1. alpha-Sr2VO4, -0.75% (110) biaxial strain: r²SCAN magnetization M 0.14 μB/atom
2. ZnSnN2 (space group #160), +2.25% (11-20) biaxial strain: PBE c lattice constant 17.00 Å, calculated density 6.065 g/cm^3, mean distance to the closest neighbouring atom 2.080 Å, shortest N–X distance (X in the first shell) 2.053 Å, distance from nitrogen to the furthest atom in its first coordination sphere 2.195 Å, strain perpendicular to the (11-20) plane -1.354 %
3. FeNiB (space group #46), +3.6% (001) biaxial strain: WC theoretical VBM–CBM gap 0.00 eV
4. tetragonal GeO2, -1% (001) biaxial strain: AM05 theoretical VBM–CBM gap 1.01 eV [experimental value: unstrained GeO2 (rutile, P42/mnm): band gap 4.68 eV]
5. PbI2, freestanding sheet: PBE lattice parameter a 4.665 Å, mean distance to the closest neighbouring atom 3.275 Å, separation of the outermost nuclei along the surface normal 3.724 Å
6. HfMoSe4 (space group #164): PBE+D3(BJ) lattice parameter a 3.456 Å, c lattice constant 25.33 Å, calculated density 7.480 g/cm^3, mean distance to the closest neighbouring atom 2.604 Å, shortest Mo–X distance (X in the first shell) 2.564 Å, distance from molybdenum to the furthest atom in its first coordination sphere 2.568 Å
7. S (space group #12): LDA (remark: doubtful: the k-mesh, or the interpolation on it, may be too coarse) density of states within about 0.2 eV of the Fermi energy 0.174 states/eV per atom
8. ordered Cd0.5Hg0.5S (space group #156), [0001] axis strained uniaxially by -2%: r²SCAN theoretical direct band gap 0.465 eV
9. FeSi-type OsSi, -1% (111) biaxial strain: r²SCAN cell volume per atom 13.3 Å3/atom [experimental value: unstrained OsSi (P213): volume 13.22 Å³/atom (diffraction)]
10. GeSc2SeTe3 (space group #44): PBE (remark: doubtful: the gap is so narrow that the bands may be crossed or inverted) theoretical VBM–CBM gap 0.13 eV
11. ordered PbZr0.5Ti0.5O3 (space group #87), -1.2% (001) biaxial strain: MACE-MPA-0 (machine-learned potential) strain energy 3.148 meV/atom, mean in-plane stress (negative in compression) -3.141 GPa
12. HfSSe (space group C2/m), at 3 GPa: PBE+D3(BJ) (remark: doubtful: the gap is so narrow that the bands may be crossed or inverted) theoretical VBM–CBM gap 0.02 eV